Calculations on MgIn2 (space group I4/mmm) with DFT-r2SCAN yield a ⟨ε$_{2}$^inter⟩ (λ = 800–2500 nm) of 54.9, a volume-normalized absorption cross-section of a small spherical particle in water, averaged over λ = 700–1350 nm of 1.2 μm² per μm³ and a volume-normalized absorption cross-section of a small spherical particle in water, averaged over λ = 400–700 nm of 3.7 μm² per μm³. Measurements on ScRbO2 (P63/mmc) find a volume of 14.63 Å³/atom (diffraction). Calculations on ScRbO$_{2}$ (space group #166) with DFT-HSE06 yield a mean atomic volume of 15 A^3/atom. With perturbation theory for the dielectric response (r2SCAN), we obtain for LuHS (space group #187) an electronic dielectric constant used for the polaron calculation of 7.48. Calculations on Ac$_{2}$BaTe$_{2}$Se (space group #71) with r2SCAN+rVV10 yield a plasma energy (minimum over polarisation directions) of 3.39 eV, an α$_{sol}$ (flat surface) of 55 %, a plasmonic quality factor −ε$_{1}$/ε$_{2}$ at 633 nm of 0.00, a power reflection coefficient at 633 nm of 9 %, a luminous transmittance in daylight (200 nm film) of 17 % and an absolute reflectance anisotropy between polarizations at 633 nm of 8 points. Calculations on Pb$_{2}$Pd$_{3}$S$_{2}$ (space group #166) with r2SCAN+rVV10 yield a mean atomic volume of 20 A^3/atom. Calculations on YGaGe (space group I41md) with r2SCAN+rVV10 yield a formation energy from the elements of -0.7 eV per atom. With DFT-r2SCAN, we obtain for AgPdMg (space group #99) a mean atomic volume of 16 A^3/atom. Calculations on K2SnP2 (space group Ibam) with optB88-vdW yield a calculated density of 2.75 g cm⁻³. Calculations on Ac3Ir (space group P-3m1) with anisotropic Eliashberg theory in r2SCAN yield a T$_{c}$ (anisotropic Eliashberg, r2SCAN) of 2.1 K. With DFT-r2SCAN, we obtain for SnScCs (space group #194) a net magnetic moment μ of 0.0 μB/atom. With DFT-r2SCAN, we obtain for BeRh$_{2}$Ge (space group #225) a mean atomic volume of 12 A^3/atom. Calculations on AgLi$_{2}$Si (space group #216) with isotropic Eliashberg theory in PBEsol yield an isotropic Migdal–Eliashberg critical temperature of 0.0 K. With AMSET in r2SCAN with spin-orbit coupling, we obtain for LuHI$_{2}$ (space group #160) (temperature: 300, carriers: holes, doping: 19) an AMSET-calculated hole mobility μ$_{h}$ at 300 K of 15 cm²/Vs and a thermoelectric power from AMSET for 10¹⁹ holes/cm³ at 300 K of 341 μV K⁻¹. With DFT-r2SCAN, we obtain for NaSrPd2H4 (space group P4/mmm) a formation energy from the elements of -0.5 eV per atom. With r2SCAN+rVV10, we obtain for YSc2Se3I3 (space group Pmmn) a formation energy from the elements of -1.8 eV per atom. With r2SCAN+rVV10, we obtain for YSi2 (space group P42/mmc) a formation energy from the elements of -0.6 eV per atom.